First-principles data

HSE06@PBE gives MoSSe (P63mc) a theoretical band gap of 1.11 eV. As measured, MoSSe (P3m1) has an optical gap of 1.78 eV (film, 1 layer, 0 K, photoluminescence of the neutral exciton).
DFT-PBEsol predicts that Co2Pd (P-3m1) has an average DOS within approximately ±0.2 eV of the Fermi level of 0.812 states/eV per atom, a mean carrier speed at the Fermi energy of 3.963 10⁵ m/s, a spin polarisation near the Fermi level of -57.68 % and a largest atomic spin magnetic moment of 1.775 μB.